MgSiN2 (space group #156), external pressure of 12 GPa | SCAN (remark: without LO-TO splitting) | highest phonon wavenumber at q = 0 (without LO–TO splitting) 1106 cm-1; vs lab value: MgSiN2 (wurtzite-derived orthorhombic, Pna21) at ambient pressure: highest zone-centre phonon 1026 cm⁻¹ (powder, Raman)